According to GGA-PBEsol, AlPb2NbO6 (Pmm2) has a hole conductivity effective mass (directional harmonic mean) of 0.459 m_e.

At the WC level, LiRuZn2 (Fm-3m) (on the lattice of ScRuZn2) (remark: doubtful) shows a near-Fermi-level density of states (DOS, window half-width ≈ 0.2 eV) of 0.559 states/eV per atom.

In the lab, Ni (Fm-3m) shows a shear modulus of 76 GPa (fcc), a Young's modulus of 205 GPa (fcc, polycrystal) and a C11 of 246.5 GPa (cubic, single crystal, 298 K). According to GGA-PBE, nickel has a near-Fermi-level density of states (DOS, window half-width ≈ 0.2 eV) of 1.660 states/eV per atom, a Fermi-surface average of vF of 2.860 10⁵ m/s, a spin polarization P close to the Fermi level of -79.17 %, a G_VRH of 96.13 GPa, an isotropic Young's modulus in the Voigt–Reuss–Hill (VRH) scheme of 248.6 GPa and an elastic stiffness c11 of 280.7 GPa.

According to PBE0, As3Ga2In (P3m1) has a calculated min. direct gap of 1.313 eV.

At the GGA-PBEsol level, TiNbCu4 (Amm2) (+1% biaxial strain in the (001) plane, other dimensions held) shows a near-Fermi-level density of states (DOS, window half-width ≈ 0.2 eV) of 0.645 states/eV per atom, an energy relative to the unstrained structure of 2.494 meV per atom and an average in-plane normal stress (+ tensile, − compressive) of 3.317 GPa.

According to GGA-PBEsol, CrHfNO (R3m) (on the lattice of HfTiNO) has a magnetic moment per atom of 0.3 μB per atom.

As measured, unstrained CoSi2 (Fm-3m) has a volume of 12.87 Å³/atom (diffraction). According to LDA, fluorite-type CoSi2 (Fm-3m) (+1.6% biaxial strain in the (001) plane) has a V/N of 12 Å³/atom.

According to RPBE, BC2Ni6 (P-62m) has a near-Fermi-level density of states (DOS, window half-width ≈ 0.2 eV) of 0.472 states/eV per atom.

At the GGA-PBE level, C2VZr (R-3m) shows a ρ of 6.306 g/cc, a mean nearest-neighbour (NN) spacing of 2.184 angstrom, an a of 3.143 angstrom, a cell parameter along the c axis of 15.34 angstrom and an average V-site bond length (6 nearest neighbors) of 2.145 angstrom.

At the LDA level, ordered InAl0.5Ga0.5O3 (R3) (+0.75% shear strain between [1-100] and [0001]) shows a calculated energy gap of 2.1 eV.

According to GGA-PBE, bismuth arsenide (P6_3/mmc) has a V/N of 28 Å³/atom.

At the r²SCAN level, ordered Ba0.5Ca0.5HfO3 (P4/mmm) (on the lattice of BaCaTi2O6) (remark: doubtful) shows a hole conductivity effective mass (directional harmonic mean) of 1.188 m_e.

According to SevenNet-l3i5 (machine-learned potential), CoCrTe2 (P-3m1) has a G_VRH of 31.11 GPa, an isotropic Young's modulus in the Voigt–Reuss–Hill (VRH) scheme of 82.99 GPa, an elastic stiffness c11 of 118.6 GPa, an elastic stiffness c12 of 59.87 GPa, an elastic stiffness c13 of 64.20 GPa and an elastic stiffness c33 of 137.0 GPa.

At the GW (G₀W₀@PBE) level, CLi (Immm) shows a calculated min. direct gap of 5.597 eV.

At the PBE0 level, manganese thiophosphate (C2/m) (+5.4% shear strain between [010] and [100]) shows a magnetic moment per atom of 0.0 μB per atom.

At the GGA-PBE level, Ta3Si5 (Pmmm) shows a ρ of 9.169 g/cc, a mean nearest-neighbour (NN) spacing of 2.564 angstrom, an a of 3.535 angstrom, a b-axis length of 3.556 angstrom, a cell parameter along the c axis of 9.841 angstrom and an average Si-site bond length (8 nearest neighbors) of 2.638 angstrom.

Measurements on F3FeRb (Pm-3m) find an ordered moment of 4.3 μB (perovskite, for Fe, neutron diffraction). According to optB86b-vdW, F3FeRb (Pm-3m) (remark: not the ground state) has a maximum local spin moment of 3.547 μB.

Measurements on unstrained ZnIn2Te4 (I-4) find a smallest direct gap of 1.87 eV (reflectivity). According to HSE06@PBE, defect chalcopyrite zinc indium telluride (+0.8% biaxial strain in the (001) plane) has a calculated min. direct gap of 1.434 eV.

At the GGA-PBEsol level, Cd3Cu2P10 (R3m) (+1% uniaxial strain along [1-100]) shows a hole conductivity effective mass (directional harmonic mean) of 0.304 m_e, an energy relative to the unstrained structure of 0.713 meV per atom and an applied uniaxial stress (σ > 0 for tension) of 1.259 GPa.

When unstrained AgTi3 (P4/mmm) is measured, the volume is 17.31 Å³/atom (diffraction). According to EAM (force field), AgTi3 (Pm-3m) (-2% biaxial strain in the (001) plane) has a V/N of 18 Å³/atom.

At the GGA-PBEsol level, NbS5Ta (I4mm) shows a formation energy from the elements of -0.5 eV atom⁻¹.

According to GGA-PBEsol, LiHoSe2 (R-3m) has a magnetic moment per atom of 1.0 μB per atom.

At the GW (G₀W₀@PBE) level, Al3N4Y (Cmmm) shows a calculated min. direct gap of 2.622 eV.

At the rev-vdW-DF2 level, Ge2BiSb3Te8 (R3m) shows a V/N of 32 Å³/atom.

According to revTPSS, Ti3PtSi4 (Pm) (+2% biaxial strain in the (001) plane, other dimensions held) has a near-Fermi-level density of states (DOS, window half-width ≈ 0.2 eV) of 0.645 states/eV per atom.

According to r²SCAN, GeO16TiZr6 (C2) (-1.2% biaxial strain in the (001) plane) has a maximum distance from O to its first-shell neighbors of 2.215 angstrom and a strain along the (001) plane normal of 1.649 %.

According to PW91, Na2ClI (Amm2) has a CBM effective mass of 0.38 m_e.

According to LDA, Co6NiPt (P-6m2) (remark: doubtful: it includes the strain energy of another functional's geometry) has a formation energy from the elements of 0.0 eV atom⁻¹.

According to PET-MAD-S 1.6+D3(BJ) (machine-learned potential), ordered AlP0.75Sb0.25 (R3m) (+2% uniaxial strain along [0001]) has an energy relative to the unstrained structure of 3.449 meV per atom and an applied uniaxial stress (σ > 0 for tension) of 2.553 GPa.

At the GGA-PBE level, Mn6IrPd (P-6m2) shows a V/N of 12 Å³/atom.

According to GGA-PBEsol, As2CoMnSr (I-4m2) has a formation energy from the elements of -0.6 eV atom⁻¹.

At the GGA-PBE level, HfO9Sn2Sr3 (P4/mmm) shows a formation energy from the elements of -2.6 eV atom⁻¹.